formula, symmetry, system, observed, theory, remark, result
ω-molybdenum, -, -, Mo (Im-3m): volume 15.59 Å³/atom (diffraction), SCAN, -, volume 15.9 Å³/atom
Ga2S2Te, I41md, "+1% uniaxial strain along [100], other dimensions held", -, SevenNet-l3i5 (machine-learned potential), -, ΔE vs. the undeformed cell 0.395 meV atom⁻¹; axial stress under uniaxial loading (tensile positive) 0.459 GPa
ilmenite-type ZnSiO3, R-3, -, -, HSE06 hybrid DFT, -, computed bandgap 5.89 eV
tetragonal Ba₂Sc₂P₂O, "I4/mmm, No. 139", -, -, BLYP, -, density of states within about 0.2 eV of the Fermi energy 0.617 states/eV per atom
tetragonal TaNi₂Al₅, "I4/mmm, No. 139", 6 GPa, -, PET-OMAD-S (machine-learned potential), -, bulk modulus B_0 165 GPa
rhombohedral SnSb₂Te₄, "R3̄m, No. 166", 6 GPa, -, HSE06 hybrid DFT, -, computed bandgap 0.00 eV
tetragonal La₄PSe₃, "I4/mmm, No. 139", "(001) biaxial strain, ε = +2.25%", -, HSE06 hybrid DFT, -, computed bandgap 0.00 eV
orthorhombic PbHgS₂, "Amm2, No. 38", 4 GPa, -, rev-vdW-DF2, -, density of states within about 0.2 eV of the Fermi energy 0.242 states/eV per atom; ⟨v_F⟩ 4.909 10⁵ m/s
triclinic C₁₅Bi₂O₁₅W₃, "P1̄, No. 2", 0.5 GPa, -, rVV10, doubtful: the cell isn't fully relaxed, lowest ω_opt(Γ) (< 0 if imaginary) 17.15 cm⁻¹
trigonal Ni₃In₂, "P3̄m1, No. 164", constrained to the Au₃In₂ lattice, -, DFT (PBEsol), -, magnetic moment per atom 0.11 μB/atom
trigonal InAlPAs, "P3m1, No. 156", -, -, r²SCAN0, -, computed bandgap 2.61 eV
rhombohedral manganese(II) carbodiimide, "R3̄m, No. 166", -, -, r2SCAN meta-GGA, -, volume 11.4 Å³/atom